Q: What does WC give for BPSe4 [I-4, tetragonal]?
A: The calculated widest gap near the Fermi level is 1.147 eV and the calculated gap between filled and empty levels is 1.147 eV.

Task: estimate the DD-RSH-CAM result for AgAlTe2 [I-42d].
Answer: calculated widest gap near the Fermi level 2.363 eV and calculated gap between filled and empty levels 2.363 eV
In the lab, it shows a band gap of 2.3 eV.